With HSEsol, we obtain for BaSr2CaMg4Co4Cd8 (I4/mmm) a density of states N(E) averaged over approximately E_F ± 0.4 eV of 0.373 states/eV per atom.
With WC, we obtain for CsPbGeO3F (P-6m2) a volume per atom of 20.8 Å³ per atom.
Calculations on ordered Zr1.5Ti1.5CN2 (#25) (-2.4% uniaxial strain along [010]) with DFT-PBEsol yield a density of states N(E) averaged over approximately E_F ± 0.4 eV of 0.318 states/eV per atom, an E_strain of 11.08 meV atom⁻¹ and a longitudinal stress in uniaxial tension (+) or compression (−) of -13.82 GPa.
With SevenNet-0 (machine-learned potential), we obtain for Ca2TaIr4Si3 (P-4m2) a bulk modulus B_0 of 166 GPa.
With r2SCAN+D3(BJ), we obtain for TiScBr6 (#148) (on the lattice of TiGaBr6) (remark: doubtful: the run may have ended in a false, metastable or unconverged electronic or spin state) a density of states N(E) averaged over approximately E_F ± 0.2 eV of 0.582 states/eV per atom.
Calculations on RbAlS2 (#71) with DFT (LDA) yield a volume per atom of 26.2 Å³ per atom.
Calculations on Ba2InGaO5 (#8) (+1% biaxial strain in the (001) plane, other dimensions held) with DFT-PBEsol yield an E_strain of 1.902 meV atom⁻¹ and an avg. in-plane stress (+ = tension) of 2.208 GPa.
Calculations on cesium uranyl chloride (Cs2UO2Cl4) (#12) with SevenNet-0+D3(BJ) (machine-learned potential) yield a volume per atom of 29.5 Å³ per atom. In the lab, it shows a volume of 28.58 Å³/atom (100 K, diffraction).
With SevenNet-0 (machine-learned potential), we obtain for NiAuIn (#74) (remark: doubtful: it relaxed to a cell whose proportions differ from the given one's by over 8%; without LO-TO splitting) an ω_max(Γ) of 253 cm^-1.
With DFT-HSE06, we obtain for CsHg4Bi3 (#123) a calculated VBM–CBM gap of 0.00 eV.
Calculations on Fe4MnAl2 (R-3m) (at 2 GPa) with DFT-PBEsol yield a lattice parameter a of 4.028 Å, a c of 17.21 Å, a theoretical density of 6.843 g/cm^3, a mean nearest-neighbour (NN) spacing of 2.401 Å and a mean distance between the manganese site and the 8 closest atoms of 2.467 Å.
With DFT-PBEsol, we obtain for Ba2GaSn2 (#36) a formation enthalpy of -0.52 eV per atom.